Task: estimate the PBEsol result for C4 Nb1 Zr3 (space group R-3m, No. 166) ((0001)-plane biaxial strain: -1%).
Answer: volume 12.1 Å³ per atom

Task: estimate the r2SCAN result for La1 Zn2 (space group Imma, No. 74) (at a pressure of 6 GPa).
Answer: lattice constant a 4.559 Å, lattice constant b 7.644 Å, lattice constant c 6.801 Å, density 7.557 g/cm³, mean distance to the nearest neighbour 2.681 Å and shortest distance from Zn to its first shell of neighbours 2.480 Å
In experiments on La1 Zn2 (Imma), a = 4.689, b = 7.638, c = 7.593 Å (diffraction, on the paper's own axes).

Task: estimate the PET-OMat-S (machine-learned potential) result for Al2 Pd1 Sn2 (space group P-3m1, No. 164).
Answer: elastic constant C44 13.51 GPa, Poisson's ratio (Hill average) 0.402, longitudinal speed of sound in a polycrystal 3.650 km/s, transverse speed of sound in a polycrystal 1.479 km/s and elastic Debye temperature 178.5 K

Q: What does rSCAN give for Bi2 Y1 (space group Cmce, No. 64) (+3.6% shear deformation between [001] and [100])?
A: The density of states within about 0.4 eV of the Fermi level is 0.385 states/eV per atom.

Q: What does SevenNet-0 (machine-learned potential) give for Mg1 O3 Si1 (space group C2/m, No. 12) (uniaxial strain ∥ [010]: +2.25%) (remark: without LO-TO splitting)?
A: The top optical phonon is 1003 cm⁻¹.
When unstrained Mg1 O3 Si1 (R-3) is measured, the highest zone-centre phonon is 802 cm⁻¹ (powder, 293 K, Raman spectroscopy).

Task: estimate the r²SCAN+D3(BJ) result for ordered ScI1.5Br1.5 (space group R3, No. 146).
Answer: mean electron mass 2.13 electron masses

Task: estimate the AM05 result for ordered Ba0.5Sr0.5TiO3 (space group P4mm, No. 99) ((001)-plane biaxial strain: +1.5%).
Answer: calculated smallest direct gap 2.065 eV
As measured, Ba0.5Sr0.5TiO3 (alloy, Pm-3m) has a smallest direct gap of 3.96 eV (film, optical transmittance).

Task: estimate the r²SCAN+rVV10 result for PtMoSe2Te2 (space group P3m1) (remark: doubtful: it includes the strain energy of another functional's geometry).
Answer: energy of formation -0.22 eV per atom

Q: What does PBE+D3 give for BeS2 (space group Cccm) (+4.5% biaxial strain in the (001) plane, other dimensions held)?
A: The mean electron mass is 0.28 electron masses.

Q: What does optB88-vdW give for Ga1 O3 Sc1 (space group Pm-3m, No. 221)?
A: The elastic constant C44 is 85.21 GPa, the Poisson's ratio (Hill average) is 0.281, the longitudinal speed of sound in a polycrystal is 8.056 km/s, the transverse speed of sound in a polycrystal is 4.445 km/s and the elastic Debye temperature is 665.8 K.

Q: What does PBE+U give for O9 Si3 Sr1 V1 (space group P-6c2, No. 188)?
A: The volume is 13.1 Å³ per atom.

Q: What does r2SCAN give for SnSi4C2Ge3 (space group Cm) (-2% biaxial strain in the (001) plane)?
A: The calculated band gap is 0.00 eV.

Task: estimate the LDA result for LiPbAlBi2 (space group Pmmm) (+1.2% biaxial strain in the (001) plane) (remark: doubtful: the k-mesh, or the interpolation on it, may be too coarse).
Answer: density of states within about 0.2 eV of the Fermi level 0.544 states/eV per atom

Task: estimate the PBE result for V10CoBiSb4 (space group I422).
Answer: lattice constant a 10.11 Å and lattice constant c 5.049 Å

Task: estimate the r2SCAN result for Zn3SeTe2 (space group P3m1) (+2% biaxial strain in the (0001) plane, other dimensions held).
Answer: hole mass (harmonic mean over directions) 0.293 m_e, energy relative to the unstrained cell 7.630 meV/atom and mean in-plane stress, positive in tension 2.293 GPa

Task: estimate the SevenNet-l3i5 (machine-learned potential) result for rock-salt SnSb (space group Fm-3m) (+1.6% biaxial strain in the (001) plane).
Answer: volume 30.5 Å³ per atom
As measured, unstrained SnSb (Fm-3m) has a volume of 28.79 Å³/atom (diffraction).

Q: What does PBEsol give for Hg1 Pb1 Te2 (space group P4/mmm, No. 123)?
A: The energy of formation is -0.17 eV per atom.

Q: What does PBE+U give for Eu1 Ni1 Y2 (space group Pnma, No. 62)?
A: The net moment is 1.89 μB per atom.

Task: estimate the vdW-DF-C09 result for Mn4N (space group Pm-3m).
Answer: density of states within about 0.2 eV of the Fermi level 0.976 states/eV per atom, spin polarisation near the Fermi level 59.28 % and largest spin moment on one atom 2.888 μB
Experimentally, it has an ordered moment of 0.9 μB (perovskite type, for Mn, Mn(f) site, antiparallel to Mn(e)).

Q: What does PBE give for ordered PtNiGe0.5Si1.5 (space group Pm, No. 6) (+1.5% strain along the [100] axis, no transverse cell relaxation)?
A: The mean distance to the nearest neighbour is 2.357 Å, the shortest distance from Ni to its first shell of neighbours is 2.330 Å and the longest distance from Ni to its first shell of neighbours is 2.923 Å.

Q: What does HSE06@PBE give for ordered Mg0.25Zn0.75Se (space group Cm, No. 8)?
A: The calculated band gap is 2.34 eV.

Task: estimate the r2SCAN result for F1 Fe2 O6 Ta2 (space group Imma, No. 74).
Answer: largest spin moment on one atom 3.660 μB

Task: estimate the PBE result for Co1 O2 Zn1 (space group P3m1, No. 156) (P3m1 atomic arrangement with 33% mixed pairs).
Answer: largest spin moment on one atom 2.451 μB

Task: estimate the MACE-MPA-0 (machine-learned potential) result for Cd2Bi (space group Fmmm) (remark: doubtful: it relaxed to a cell whose proportions differ from the given one's by over 8%; without LO-TO splitting).
Answer: top optical phonon 93 cm⁻¹